Calculated properties

r2SCAN predicts that the lanthanum bismuth scandium oxide LaBiSc₂O₆ in No. 164 (in the unit cell of LaYSc₂O₆) has a calculated E_gap of 1.74 eV.
PET-OMAD-S (machine-learned potential) predicts that the yttrium indium aluminum nitride Y₆InAlN₈ in No. 12 has a frequency of the lowest Γ-point optical mode (negative values denote imaginary frequencies) of -67.27 cm⁻¹.
PBE gives Ti₃Ir intermetallic in No. 223 (in the unit cell of Ti₃Hg) a density of electronic states g(E) within roughly 0.2 eV on either side of the Fermi level of 1.576 states/eV per atom.
PBEsol gives CuAu-I ordered GaInAs2 in P-4m2 (-1% biaxial strain in the (001) plane) an E_strain of 1.484 meV/atom and a mean in-plane stress (negative in compression) of -0.919 GPa.
PET-OMAD-S (machine-learned potential) gives the cadmium zinc telluride CdZn₇Te₈ in No. 160 a modulus of rigidity (Hill average) of 21.32 GPa, a Young's modulus (Voigt–Reuss–Hill average) of 55.64 GPa, an elastic constant C11 of 80.09 GPa, an elastic constant C12 of 32.97 GPa, an elastic constant C13 of 28.39 GPa and an elastic constant C33 of 87.71 GPa.
HSE06@PBE predicts that the strontium niobium indium oxide Sr₂NbInO₆ in No. 225 (at 4.5 gigapascals) has a calculated E_gap of 5.73 eV.
PBE+U predicts that the calcium silver cobalt fluoride CaAgCoF₆ in No. 163 has a total magnetic moment per atom of 0.44 μ_B/atom.
In the lab, unstrained SnO (P4/nmm) shows a volume of 17.46 Å³/atom (diffraction). PET-OMAD-S+D3(BJ) (machine-learned potential) predicts that tin monoxide in No. 31 ([001] axis strained uniaxially by -2%) (remark: doubtful: it relaxed to a cell whose proportions differ from the given one's by over 8%) has a volume of 16.3 Å^3/atom.
PET-OMAD-S (machine-learned potential) gives Ba2ZnTeO6 in Fm-3m (+1% biaxial strain in the (001) plane) a volume of 13.8 Å^3/atom.
Experiment gives TaVO5 (Pnma) at ambient pressure a volume of 16.19 Å³/atom (diffraction). PBEsol predicts that the tantalum vanadium oxide TaVO₅ in No. 107 (at 2 gigapascals) has a volume of 16.8 Å^3/atom.
r2SCAN predicts that HfZr₂GeO₈ in No. 38 (at 4.5 gigapascals) has a volume of 10.7 Å^3/atom.
PBE gives lead metaniobate in No. 146 (remark: doubtful) a me* of 5.54 m_e.
PET-MAD-S 1.6 (machine-learned potential) predicts that ZrNb4N5 in Immm has an E_f of -1.30 eV atom⁻¹.
PBEsol gives the zirconium chromium nitride ZrCrN₂ in No. 164 (remark: not the ground state) an E_f of -0.96 eV atom⁻¹.
PBE gives the barium iron nickel oxide Ba₄FeNiO₈ in No. 7 an E_f of -2.02 eV atom⁻¹.
HSE06@PBE gives the indium aluminum gallium oxide In₂AlGaO₆ in No. 146 (biaxially strained by +1.2% in the (0001) plane) a calculated E_gap of 3.22 eV.
PET-OMat-S (machine-learned potential) predicts that wurtzite beryllium sulfide in No. 186 (at 20 gigapascals) has a volume of 12.4 Å^3/atom.
PET-OMat-S (machine-learned potential) gives tin carbide in No. 186 ([11̄00] axis strained uniaxially by +1.5%) an E_strain of 2.548 meV/atom and a uniaxial tensile stress (negative in compression) of 3.318 GPa.
PBE+D3(BJ) predicts that MoVS₂Te₂ in No. 156 (under uniaxial strain of +1.5% in the [11̄00] direction, other dimensions fixed) has a total magnetic moment per atom of 0.12 μ_B/atom.
rev-vdW-DF2 predicts that Zn2Ge3Sn3O8 in P4mm has a direction-averaged hole mass mh (harmonic mean) of 1.852 m_e.
PBE predicts that In2PSb in R3m (+2.4% uniaxial strain along [1-100]) has a density of electronic states g(E) within roughly 0.2 eV on either side of the Fermi level of 0.060 states/eV per atom, an E_strain of 3.215 meV/atom and a uniaxial tensile stress (negative in compression) of 1.395 GPa.
In the lab, ZrZn2 (Fd-3m) at ambient pressure shows a volume of 16.86 Å³/atom (diffraction). optB88-vdW gives C15 ZrZn2 in Fd-3m (at 7.5 GPa) a volume of 15.5 Å^3/atom.
PBEsol predicts that Mn3PtN in R-3m (at 4 GPa) has a ΔV/V0 of -3.620 %.
LDA predicts that GaBN2 in Aem2 has a calculated E_gap of 2.60 eV.
PBE predicts that Sr2HfSnO6 in P4/mmm (at 4 GPa) has a cell length a of 4.106 angstrom, a c-axis lattice parameter of 8.151 angstrom, a ρ of 6.870 g/cc, an average nearest-neighbor distance ⟨dNN⟩ of 2.206 angstrom, a minimum first-shell distance around Sn of 2.018 angstrom and a d_max from Sn to its first coordination shell of 2.053 angstrom.
r2SCAN gives a two-dimensional crystal of palladium ditelluride (-1% in-plane biaxial strain) an average nearest-neighbor distance ⟨dNN⟩ of 2.599 angstrom, an out-of-plane distance between the outermost atoms of 1.764 angstrom, a minimum first-shell distance around Te of 2.599 angstrom and a d_max from Te to its first coordination shell of 2.774 angstrom.
PBE predicts that Si9Ge3N16 in P1 (-0.5% biaxial strain in the (100) plane) has a static dielectric constant κ of 8.6.
optB88-vdW gives Co5O8 in F-43m a maximum spin magnetic moment on a single atom of 2.558 μ_B.
rVV10 gives GeZnO₂ in No. 11 an E_f of -1.25 eV atom⁻¹.
r2SCAN gives Ce2Zn17 in R-3m (remark: doubtful) a density of electronic states g(E) within roughly 0.4 eV on either side of the Fermi level of 0.632 states/eV per atom and a spin polarisation near the Fermi level of 54.66 %.
PBEsol gives Ti3VO8 in C2/m (-1.5% uniaxial strain along [010]) a d_max from Ti to its first coordination shell of 1.986 angstrom and a strain averaged over the two transverse directions of 0.509 %.
PBE+D3(BJ) gives the indium scandium oxide InScO₃ in No. 156 (remark: without LO-TO splitting) a highest-frequency Γ mode without LO–TO splitting of 616 cm⁻¹.